1. Na in Im-3m: optB88-vdW C44 7.07 GPa, Voigt-Reuss-Hill Poisson ratio ν_VRH 0.309; vs expt.: C44 = 4.2 GPa (cubic, single crystal, 298 K, adiabatic), Poisson's ratio = 0.34
2. Ca1 Cd1 O2 in P-4m2: PET-OMat-S (machine-learned potential) C44 29.47 GPa, Voigt-Reuss-Hill Poisson ratio ν_VRH 0.390, longitudinal sound velocity vl (polycrystalline) 4.962 km/s, transverse sound velocity vt of the polycrystalline aggregate 2.109 km/s, elastic Debye temperature θD 273.4 K
3. Au1 Sb1 Sn2 in P-3m1: PET-OMat-S (machine-learned potential) C44 13.07 GPa, Voigt-Reuss-Hill Poisson ratio ν_VRH 0.419, longitudinal sound velocity vl (polycrystalline) 2.379 km/s, transverse sound velocity vt of the polycrystalline aggregate 0.888 km/s, elastic Debye temperature θD 99.25 K
4. wurtzite InP in P6_3mc: PET-MAD-S 1.6 (machine-learned potential) C44 24.47 GPa
5. Ba3 Hf1 O9 Sn2 in P4/mmm: MACE-MPA-0 (machine-learned potential) C44 84.08 GPa, Voigt-Reuss-Hill Poisson ratio ν_VRH 0.244, longitudinal sound velocity vl (polycrystalline) 5.930 km/s, transverse sound velocity vt of the polycrystalline aggregate 3.449 km/s, elastic Debye temperature θD 464.9 K
6. Al4 C4 Nb1 in P-3m1: SevenNet-0 (machine-learned potential) C44 83.66 GPa, Voigt-Reuss-Hill Poisson ratio ν_VRH 0.289, longitudinal sound velocity vl (polycrystalline) 8.609 km/s, transverse sound velocity vt of the polycrystalline aggregate 4.687 km/s, elastic Debye temperature θD 687.4 K
7. Co3 Ni3 Pt1 in R3m: PET-OMat-S (machine-learned potential) C44 76.86 GPa, Voigt-Reuss-Hill Poisson ratio ν_VRH 0.299, longitudinal sound velocity vl (polycrystalline) 5.509 km/s, transverse sound velocity vt of the polycrystalline aggregate 2.948 km/s, elastic Debye temperature θD 431.1 K
8. Al1 Ga1 In2 O6 in R3: MACE-MPA-0 (machine-learned potential) C44 72.90 GPa, Voigt-Reuss-Hill Poisson ratio ν_VRH 0.291, longitudinal sound velocity vl (polycrystalline) 6.582 km/s, transverse sound velocity vt of the polycrystalline aggregate 3.571 km/s, elastic Debye temperature θD 533.4 K
9. Al1 C1 Sc1 V1 in P-6m2: PET-OMat-S (machine-learned potential) C44 73.48 GPa
10. Ge1 Si5 in P3m1: PET-MAD-S 1.6 (machine-learned potential) C44 47.96 GPa
11. rutile NbO2 in P42/mnm: MACE-MPA-0 (machine-learned potential) C44 69.64 GPa, Voigt-Reuss-Hill Poisson ratio ν_VRH 0.357, longitudinal sound velocity vl (polycrystalline) 7.601 km/s, transverse sound velocity vt of the polycrystalline aggregate 3.582 km/s, elastic Debye temperature θD 521.0 K; vs expt.: NbO2 (I41/a): Debye temperature = 591 K (single crystal, 295 K, from elastic constants, ultrasonic pulse transit times); NbO2 (tetragonal, I41/a): Poisson's ratio = 0.318 (298 K, Hill average from single-crystal constants, ultrasonic pulse), longitudinal speed of sound = 7.832 km/s (296 K, Hill average from single-crystal constants, ultrasonic pulse), transverse speed of sound = 4.041 km/s (296 K, Hill average from single-crystal constants, ultrasonic pulse)
12. Al2 Pt1 Rh1 in P4/mmm: SevenNet-0 (machine-learned potential) (remark: doubtful: it relaxed to a cell whose proportions differ from the given one's by over 8%) C44 46.95 GPa, Voigt-Reuss-Hill Poisson ratio ν_VRH 0.434, longitudinal sound velocity vl (polycrystalline) 4.850 km/s, transverse sound velocity vt of the polycrystalline aggregate 1.652 km/s, elastic Debye temperature θD 231.8 K
13. C1 Si1 Ta1 Zr1 in R3m: MACE-MPA-0 (machine-learned potential) C44 44.55 GPa, Voigt-Reuss-Hill Poisson ratio ν_VRH 0.332, longitudinal sound velocity vl (polycrystalline) 4.761 km/s, transverse sound velocity vt of the polycrystalline aggregate 2.387 km/s, elastic Debye temperature θD 323.0 K
14. C1 Hf1 Se1 Zr1 in R3m: SevenNet-0 (machine-learned potential) C44 63.32 GPa, Voigt-Reuss-Hill Poisson ratio ν_VRH 0.287, longitudinal sound velocity vl (polycrystalline) 5.129 km/s, transverse sound velocity vt of the polycrystalline aggregate 2.805 km/s, elastic Debye temperature θD 366.6 K
15. Ag in Fm-3m: DFT (PBEsol) C44 53.14 GPa; vs expt.: C44 = 46.1 GPa (A1, single crystal, 298 K, adiabatic)
16. Al4 As3 P1 in P-43m: DFT (PBE) C44 53.38 GPa, Voigt-Reuss-Hill Poisson ratio ν_VRH 0.254, Vickers hardness HV from an empirical formula 6.289 GPa, longitudinal sound velocity vl (polycrystalline) 6.185 km/s, transverse sound velocity vt of the polycrystalline aggregate 3.550 km/s, elastic Debye temperature θD 413.8 K
17. Ag1 Br4 Cu1 Rb1 in I-4m2: PET-OMat-S (machine-learned potential) C44 3.89 GPa, Voigt-Reuss-Hill Poisson ratio ν_VRH 0.280, longitudinal sound velocity vl (polycrystalline) 2.685 km/s, transverse sound velocity vt of the polycrystalline aggregate 1.484 km/s, elastic Debye temperature θD 147.8 K
18. Ge1 Ir3 Ni3 Si2 in P-6: PET-OMat-S (machine-learned potential) C44 99.98 GPa
19. Hg2 S1 Se1 in P3m1: MACE-MPA-0 (machine-learned potential) C44 10.98 GPa, Voigt-Reuss-Hill Poisson ratio ν_VRH 0.362, longitudinal sound velocity vl (polycrystalline) 2.858 km/s, transverse sound velocity vt of the polycrystalline aggregate 1.327 km/s, elastic Debye temperature θD 144.7 K
20. Pt1 Zn2 in Fm-3m: DFT (PBE) C44 14.62 GPa
21. LuTaO4 in I-4m2: MACE-MPA-0 (machine-learned potential) C44 31.12 GPa, Voigt-Reuss-Hill Poisson ratio ν_VRH 0.369, longitudinal sound velocity vl (polycrystalline) 5.401 km/s, transverse sound velocity vt of the polycrystalline aggregate 2.459 km/s, elastic Debye temperature θD 338.8 K
22. Al1 Au1 In1 in F-43m: DFT (PBE) C44 27.24 GPa, Voigt-Reuss-Hill Poisson ratio ν_VRH 0.364, longitudinal sound velocity vl (polycrystalline) 3.536 km/s, transverse sound velocity vt of the polycrystalline aggregate 1.634 km/s, elastic Debye temperature θD 197.1 K
23. Ge1 Si4 in R-3m: GFN1-xTB (tight binding) C44 38.51 GPa
24. Ru4GeSi3 in R3: PET-OMAD-S (machine-learned potential) C44 77.23 GPa, Voigt-Reuss-Hill Poisson ratio ν_VRH 0.302, longitudinal sound velocity vl (polycrystalline) 5.863 km/s, transverse sound velocity vt of the polycrystalline aggregate 3.120 km/s, elastic Debye temperature θD 439.5 K